Simulation summary

DFT (r2SCAN) run on SrRh2Ga2 (space group Fddd), (110) surface finished: surface energy = 1.2 J/m2
r2SCAN+rVV10 run on arsenic telluride (space group Pnma, orthorhombic) finished: net magnetic moment = 0.0 μB/atom
DFT (r2SCAN) run on Ba3(BO3)As (space group P6_3/mmc, hexagonal) finished: volume = 23 Å³/atom; vs observed: volume 22.50 Å³/atom (diffraction)
r2SCAN with independent particles and HSE06's gap, at long wavelengths run on strontium magnesium tungstate (space group I4/m, tetragonal), gap: own, wavelength: 532, thickness: 500 finished: long-wave refractive index by independent particles = 2.03, long-wave birefringence by independent particles = 0.007